Computed values

- ordered Mg0.5Cd0.5Sn2O3 (space group Pm), -2% isotropic strain within the (001) plane: r2SCAN+D3(BJ) calculated band gap 0.00 eV
- Mn5Cr (space group Cmmm): EV93 calculated band gap 0.00 eV
- RhSnTe (space group P2_1/c), +3% biaxial strain in (010), no Poisson relaxation: r2SCANh calculated band gap 0.64 eV
- BaCa3Zn2N2As2 (space group Pm): HSEsol calculated band gap 1.34 eV
- ordered Ge0.5Si0.5O2 (space group Cmmm): HSE12s calculated band gap 5.82 eV
- AgZn2GaO4 (space group C2): hybrid DFT (HSE06) calculated band gap 1.66 eV
- BaSrPt2Zn3 (space group Cm), at the lattice parameters of BaSrPt2Al3: HSEsol calculated band gap 0.00 eV
- Ca8Rh (space group Fm-3m): MS2 calculated band gap 0.00 eV
- CuAu-type CuInS2, +1.6% biaxial strain in (001), no Poisson relaxation: rMS-RPBEl (remark: doubtful: the gap is so narrow that the bands may be crossed or inverted) calculated band gap 0.06 eV; vs observed: unstrained CuInS2 (chalcopyrite): band gap 1.5 eV (direct, rounded value)
- GeC2N2Se2 (space group P-1): hybrid DFT (HSE06) calculated band gap 2.68 eV
- FeSbO4 (space group C2): hybrid DFT (HSE06) calculated band gap 4.16 eV
- FeIr2Ge (space group Fm-3m): DFT (PBEsol) calculated band gap 0.00 eV
- ilmenite-type ZnTiO3 (space group R-3), +2% biaxial strain in the (0001) plane: HSEsol calculated band gap 4.71 eV; vs observed: unstrained ZnTiO3 (R-3): band gap 3.06 eV
- Ba2Pb2Sb2O (space group I4/mmm): DFT-LDA calculated band gap 0.00 eV
- RbLaS2 (space group P6_3/mmc): r2SCANh calculated band gap 3.60 eV; vs observed: RbLaS2 (R-3m): band gap 3.84 eV (doped, band edge in photoluminescence excitation)
- K3Ag2AuAs2 (space group C2/m), +2.4% isotropic strain within the (001) plane: hybrid DFT (HSE06) calculated band gap 1.71 eV
- VRh (space group P4/mmm), under +1.12% shear between [110] and [001]: HISS calculated band gap 0.00 eV
- Cd5Cu (space group P4/mmm): hybrid DFT (HSE06) calculated band gap 0.00 eV
- ordered Cs2PdTe1.5Se0.5 (space group Cmc2_1), Cm site ordering, fraction of unlike pairs = 50%: r2SCAN+rVV10 calculated band gap 1.26 eV
- ordered Cs0.5K0.5TiO6I (space group C2), +2.4% biaxial strain in (001), no Poisson relaxation: hybrid DFT (HSE06) calculated band gap 3.63 eV
- Mn2Au3Al (space group P4mm): mBEEF calculated band gap 0.00 eV
- AsN9 (space group R-3): DFT-LDA calculated band gap 3.35 eV
- MgAl2Se2S2 (space group C2): MS2 calculated band gap 3.16 eV
- Mg2InVO6 (space group R3): hybrid DFT (HSE06) calculated band gap 3.20 eV
- Ca4GeTe2S3 (space group C2), -2.4% uniaxial deformation along [100], cell otherwise fixed: GLLB-SC calculated band gap 3.24 eV
- Ca4RuO6 (space group R-3c), uniaxial [0001] strain of -1.6%: hybrid DFT (HSE06) calculated band gap 1.54 eV
- Al2Ru (space group P4/mmm): hybrid DFT (HSE06) calculated band gap 0.00 eV; vs observed: Al2Ru (Fddd): band gap 0.3 eV (polycrystal, 95% dense, Arrhenius fit of resistivity above 500 K)
- ordered Cs0.5K0.25Rb0.25Mg0.5Cd0.5Sb (space group Fmm2), +2.4% uniaxial deformation along [100], cell otherwise fixed: DFT-LDA (remark: doubtful: the gap is so narrow that the bands may be crossed or inverted) calculated band gap 0.11 eV
- PtCo4Ni3 (space group Pmm2), +1% isotropic strain within the (010) plane: HISS calculated band gap 0.00 eV
- ordered Hf0.5Zr0.5CoNiZn (space group P-4m2): WC calculated band gap 0.00 eV
- Mg3RuPd2Sn3 (space group P-62m): hybrid DFT (HSE06) calculated band gap 0.00 eV
- L12 ScGa3 (space group Pm-3m): DFT (r2SCAN) calculated band gap 0.00 eV; vs observed: band gap 0 eV (a metal, no gap)